formula	symmetry	system	functional	remark	maximum zone-center phonon frequency (no LO-TO splitting) [cm⁻¹]	measured
InGa6As5Sb2	Imm2	+2% biaxial strain in the (001) plane, other dimensions held	r2SCAN meta-GGA	without LO-TO splitting	253	-
Na2LiInBr2Cl4	P1	-1.6% uniaxial strain along [100]	DFT (PBEsol)	without LO-TO splitting	277	-
IrPtAl2	Pmmm	-	DFT (PBEsol)	without LO-TO splitting	406	-
Cr2Rh	Fd-3m	-	SevenNet-l3i5 (machine-learned potential)	without LO-TO splitting	424	-
ordered GeS0.375Se0.125Te0.5	R-3m	-	DFT (PBEsol)	without LO-TO splitting	184	-
GaAlBAs3	Imm2	-	DFT (PBEsol)	without LO-TO splitting	582	-
1T-VS2	P-3m1	+3.38% shear strain between [11-20] and [0001]	rVV10	without LO-TO splitting	397	unstrained VS2 (P-3m1): highest zone-centre phonon = 390 cm⁻¹ (powder, 5 K, far-infrared absorption in a CsI pellet)
ordered Hg0.75Zn0.25S	I-42m	-	PET-MAD-S 1.6 (machine-learned potential)	without LO-TO splitting	291	-
Ga4Al2N5Sb	P3m1	-	PET-OMat-S (machine-learned potential)	without LO-TO splitting	683	-
TiAgAl2	P4mm	-	DFT (PBEsol)	without LO-TO splitting	313	-
ordered In0.75Ga0.25P	P3m1	-	DFT (PBEsol)	without LO-TO splitting	356	-
FeAl	Imma	+2% biaxial strain in the (001) plane	r2SCAN meta-GGA	without LO-TO splitting	376	-
LiZnAsO4	I-4	-	DFT (PBEsol)	without LO-TO splitting	789	-
LiCdGaTe3	Cm	-	MACE-MPA-0 (machine-learned potential)	without LO-TO splitting	341	-
ordered HgS0.25Te0.75	P3m1	-	PET-OMat-S (machine-learned potential)	without LO-TO splitting	224	-
Sc2InYN4	P2/m	-	DFT (PBEsol)	without LO-TO splitting	611	-